Task: estimate the DFT (PBEsol) result for NaVO3 (R-3).
Answer: static relative permittivity 20
Experiment gives NaVO3 (C2/c) a static permittivity of 17 (single crystal, along c).

Q: What does anisotropic Eliashberg theory in r²SCAN give for PdH (P63mc)?
A: The anisotropic Migdal–Eliashberg critical temperature T_c calculated with r²SCAN is 2.4 K.
When PdH (phase not stated) is measured, the superconducting temperature is 8.8 K (stoichiometric, zero pressure).

Q: What does DFT (PBEsol) give for La2SiBr2 (P21/m)?
A: The cell volume per atom is 28 Å3/atom.

Task: estimate the r²SCAN+rVV10 result for Bi2Sn3Se6 (C2/m).
Answer: calculated density 6.53 g/cm3 and atomization energy per atom 3.30 eV per atom
Experiment gives Bi2Sn3Se6 (orthorhombic) a density of 6.883 g/cm³ (calculated from X-ray cell).

Task: estimate the r²SCAN+rVV10 result for LiBeBr3 (C2/m).
Answer: computed lowest direct bandgap 5.12 eV

Task: estimate the r²SCAN+rVV10 result for Cs3RbKI5 (R3m).
Answer: orientation-averaged dn/dp 41.10 10⁻³ per GPa, largest stress-optical coefficient 35.1 per TPa, maximum acousto-optical figure of merit n⁶p²/(ρv³) for longitudinal sound waves 41.29 10⁻¹⁵ s³/kg and maximum Brillouin figure of merit n⁷p²/(ρv) 292.4 10⁻⁹ m² s/kg

Task: estimate the r2SCAN meta-GGA result for GaTiO3I (R-3).
Answer: cell volume per atom 21 Å3/atom

Task: estimate the r2SCAN meta-GGA result for WO3 (Cmcm).
Answer: cell volume per atom 13 Å3/atom
Experiment gives WO3 (P21/c) a volume of 13.22 Å³/atom (diffraction).

Task: estimate the r2SCAN meta-GGA result for zinc selenocyanate (P212121).
Answer: static relative permittivity 4

Task: estimate the HSE06 hybrid DFT result for MgWP2 (R-3m).
Answer: computed lowest direct bandgap 1.40 eV

Q: What does r²SCAN+D4 give for CdCl2-type cadmium bromide?
A: The minimum energy spacing between the highest and second-highest valence bands near the band edge is 0.00 eV, the smallest principal effective mass of holes is 1.01 m₀, the m_h* along the heaviest direction is 1.99 m₀, the VB1–VB2 splitting at the VBM is 0.75 eV and the average in-plane m_h* is 1.99 m₀.

Q: What does r2SCAN meta-GGA give for BaTb2O4 (Pnma)?
A: The E_form is -3.6 eV per atom.

Q: What does r²SCAN+D4 give for Ga3(NH3)2Cl7 (P1)?
A: The magnetic moment per atom is 0.0 Bohr magnetons per atom.

Q: What does r²SCAN+rVV10 give for chalcopyrite copper gallium telluride (I-42d)?
A: The calculated density is 5.98 g/cm3, the energy above the lowest-energy combination of other phases is -34 meV per atom and the atomization energy per atom is 3.35 eV per atom.
Experimentally, it has a density of 5.87 g/cm³ (chalcopyrite) and a cohesive energy of 3.239 eV per atom (heat of atomization).

Task: estimate the r²SCAN+rVV10 result for SrAs (P-62m).
Answer: calculated density 4.42 g/cm3, energy above the lowest-energy combination of other phases -22 meV per atom and atomization energy per atom 3.80 eV per atom

Q: What does r²SCAN+rVV10 give for Cs2TlBiI6 (R-3)?
A: The calculated density is 4.96 g/cm3, the energy above the lowest-energy combination of other phases is 28 meV per atom and the atomization energy per atom is 2.59 eV per atom.

Q: What does DFT (PBEsol) give for Rh2P (Fm-3m)?
A: The electrical resistivity of a square nanowire 8 nm wide at room temperature is 15.7 μΩ cm.

Q: What does r²SCAN+rVV10 give for Sr2PtGaGe2 (P-6m2)?
A: The E_form is -0.8 eV per atom.

Task: estimate the HSE06 hybrid DFT result for Ra2HgWO6 (Fm-3m).
Answer: computed bandgap 3.7 eV

Q: What does r2SCAN meta-GGA give for trirutile Al2TeO6 (remark: without LO-TO splitting)?
A: The maximum zone-center phonon frequency (no LO-TO splitting) is 829 cm-1.

Q: What does r2SCAN meta-GGA give for Tl5Se4 (P-3m1)?
A: The computed bandgap is 0.0 eV.

Q: What does r2SCAN meta-GGA give for Ba2Ga3Al (Cm)?
A: The cell volume per atom is 26 Å3/atom.

Q: What does r2SCAN meta-GGA give for Cs4K2(O2)3 (Immm)?
A: The calculated density is 4.02 g/cm3, the energy above the lowest-energy combination of other phases is 28 meV per atom and the atomization energy per atom is 2.92 eV per atom.

Q: What does HSE06 hybrid DFT give for Si2(CN2)N2 (Aea2)?
A: The computed bandgap is 5.8 eV.